| Formula | Symmetry | Case | Theory | Remark | Result | expt. |
|---|---|---|---|---|---|---|
| V2Mn3CoGa2 | R3m | - | PBEsol | - | density ρ 8.340 g/cm^3; average nearest-neighbor distance 2.451 Å; lattice parameter along the a axis 4.029 Å; lattice constant c 19.77 Å; mean distance d$_{avg}$ of the 8 nearest atoms from the Ga site 2.468 Å | - |
| Ca3Y | Cmmm | - | r2SCAN | - | density ρ 2.182 g/cm^3; average nearest-neighbor distance 3.661 Å; lattice parameter along the a axis 4.205 Å; b-axis lattice constant 6.066 Å; lattice constant c 12.48 Å; shortest interatomic distance involving Y 3.651 Å | - |
| LuCr$_{4}$Cu$_{3}$O$_{12}$ | Im$\bar{3}$, No. 204 | - | r2SCAN | doubtful | density ρ 6.728 g/cm^3; average nearest-neighbor distance 1.948 Å; lattice parameter along the a axis 7.230 Å; mean distance d$_{avg}$ of the 6 nearest atoms from the Cr site 1.914 Å | - |
| MnCo$_{2}$ | Fd$\bar{3}$m, No. 227 | - | r2SCAN | - | density ρ 7.822 g/cm^3; average nearest-neighbor distance 2.485 Å; lattice parameter along the a axis 6.645 Å; mean distance d$_{avg}$ of the 16 nearest atoms from the Mn site 2.786 Å | - |
| Ru$_{2}$RhCo$_{4}$Ni | P4/mmm, No. 123 | - | PBEsol | - | density ρ 10.93 g/cm^3; average nearest-neighbor distance 2.503 Å; lattice parameter along the a axis 3.603 Å; lattice constant c 7.018 Å; mean distance d$_{avg}$ of the 12 nearest atoms from the Ru site 2.526 Å | - |
| CrPt$_{5}$P | P4/mmm, No. 123 | (100)-layered antiferromagnetic order | PBEsol | - | density ρ 16.93 g/cm^3; average nearest-neighbor distance 2.523 Å | - |
| Ag$_{3}$AsSe$_{3}$ | R3c, No. 161 | - | r2SCAN | - | density ρ 6.308 g/cm^3; average nearest-neighbor distance 2.485 Å; lattice parameter along the a axis 11.37 Å; lattice constant c 8.962 Å; mean distance d$_{avg}$ of the 4 nearest atoms from the Se site 2.601 Å | a = 11.299, c = 8.759 Å (diffraction) |
| Li$_{5}$NI$_{2}$ | Immm, No. 71 | - | HSE06 | - | density ρ 3.113 g/cm^3; average nearest-neighbor distance 2.164 Å; lattice parameter along the a axis 4.054 Å; b-axis lattice constant 6.441 Å; lattice constant c 12.36 Å; mean distance d$_{avg}$ of the 6 nearest atoms from the I site 2.915 Å | - |
| YbRu$_{2}$O$_{4}$ | P2/m, No. 10 | - | r2SCAN | - | density ρ 8.427 g/cm^3; average nearest-neighbor distance 1.976 Å; lattice constant c 9.161 Å; conventional-cell β 101.5 degrees; mean distance d$_{avg}$ of the 5 nearest atoms from the Ru site 2.038 Å | - |
| Nb2TiO6 | C2/c | - | r2SCAN | - | density ρ 5.536 g/cm^3; average nearest-neighbor distance 1.999 Å; lattice parameter along the a axis 15.51 Å; b-axis lattice constant 5.060 Å; lattice constant c 5.278 Å; conventional-cell β 107.3 degrees | - |
| ScSnN$_{2}$ | P4/mmm, No. 123 | - | r2SCAN | - | density ρ 6.280 g/cm^3; average nearest-neighbor distance 2.324 Å; lattice parameter along the a axis 3.287 Å; lattice constant c 4.692 Å; mean distance d$_{avg}$ of the 6 nearest atoms from the Sn site 2.331 Å | - |
| Hf$_{2}$VGe$_{2}$ | P4/mbm, No. 127 | - | r2SCAN | - | density ρ 10.71 g/cm^3; average nearest-neighbor distance 2.594 Å; lattice parameter along the a axis 6.714 Å; lattice constant c 3.808 Å; mean distance d$_{avg}$ of the 4 nearest atoms from the V site 2.620 Å | - |
| SbAlPAs | R3m, No. 160 | - | r2SCAN+rVV10 | - | density ρ 4.331 g/cm^3; average nearest-neighbor distance 2.372 Å; lattice parameter along the a axis 3.520 Å; lattice constant c 27.30 Å; mean distance d$_{avg}$ of the 4 nearest atoms from the Al site 2.325 Å | - |
| MoSeTe | P$\bar{3}$m1, No. 164 | - | r2SCAN+D3(BJ) | - | density ρ 7.340 g/cm^3; average nearest-neighbor distance 2.625 Å; lattice parameter along the a axis 3.414 Å; lattice constant c 27.12 Å; shortest interatomic distance involving Mo 2.552 Å | - |
| Cu$_{2}$MoO$_{4}$ | C2/c, No. 15 | - | r2SCAN | - | density ρ 4.876 g/cm^3; average nearest-neighbor distance 1.796 Å; lattice parameter along the a axis 8.075 Å; b-axis lattice constant 10.03 Å; lattice constant c 5.671 Å; conventional-cell β 121.6 degrees | - |
| Ti$_{2}$SC MAX phase | - | - | r2SCAN | - | density ρ 4.646 g/cm^3; average nearest-neighbor distance 2.247 Å; lattice parameter along the a axis 3.205 Å; lattice constant c 11.24 Å; mean distance d$_{avg}$ of the 3 nearest atoms from the Ti site 2.160 Å | density = 4.62 g/cm³ (211 MAX phase), a = 3.208, c = 11.21 Å (powder, 298 K, synchrotron X-ray diffraction) |
| Y$_{2}$HfCu$_{6}$ | P6/mmm, No. 191 | - | r2SCAN | - | density ρ 8.016 g/cm^3; average nearest-neighbor distance 2.567 Å; lattice parameter along the a axis 7.255 Å; lattice constant c 3.352 Å; mean distance d$_{avg}$ of the 12 nearest atoms from the Hf site 2.911 Å | - |
| Ta3MoO8 | I4/mmm | - | r2SCAN | - | density ρ 10.39 g/cm^3; average nearest-neighbor distance 2.145 Å; lattice parameter along the a axis 4.962 Å; lattice constant c 9.953 Å; mean distance d$_{avg}$ of the 8 nearest atoms from the Mo site 2.147 Å | - |
| RuCu | Pm$\bar{3}$m, No. 221 | - | r2SCAN | - | density ρ 10.91 g/cm^3; average nearest-neighbor distance 2.534 Å; lattice parameter along the a axis 2.926 Å; mean distance d$_{avg}$ of the 8 nearest atoms from the Ru site 2.534 Å | - |
| LaSmBiO$_{2}$ | P4/mmm, No. 123 | - | PBEsol | - | density ρ 7.888 g/cm^3; average nearest-neighbor distance 2.579 Å; lattice parameter along the a axis 3.966 Å; lattice constant c 14.19 Å; mean distance d$_{avg}$ of the 4 nearest atoms from the Sm site 2.304 Å | - |
| TiIr$_{2}$ | I4$_{1}$/amd, No. 141 | - | PBEsol | - | density ρ 16.72 g/cm^3; average nearest-neighbor distance 2.669 Å; lattice parameter along the a axis 3.809 Å; lattice constant c 23.67 Å; mean distance d$_{avg}$ of the 12 nearest atoms from the Ir site 2.718 Å | - |
| NaNCO | Pm | - | rev-vdW-DF2 | - | density ρ 1.863 g/cm^3; average nearest-neighbor distance 1.495 Å; lattice parameter along the a axis 3.470 Å; b-axis lattice constant 6.295 Å; lattice constant c 5.483 Å; conventional-cell β 104.6 degrees | - |
| CuHg2GaS4 | I-42m | - | PBEsol | - | density ρ 6.293 g/cm^3; average nearest-neighbor distance 2.360 Å; lattice parameter along the a axis 5.528 Å; lattice constant c 11.44 Å; mean distance d$_{avg}$ of the 4 nearest atoms from the Cu site 2.293 Å | - |
| Pu2C3-type Y$_{2}$C$_{3}$ | - | uniaxial strain ε = +2.4% along [001] | r2SCAN | - | density ρ 4.997 g/cm^3; average nearest-neighbor distance 1.797 Å; shortest center-to-vertex distance in the C coordination polyhedron 1.329 Å; longest C–X distance (X = first-shell neighbor) 1.341 Å; mean ε$_{trans}$ -0.437 % | Y2C3 (Pu2C3 type, I-43d): density = 5.09 g/cm³ (X-ray density; prepared at 70 kbar, 1300 C, X-ray diffraction) |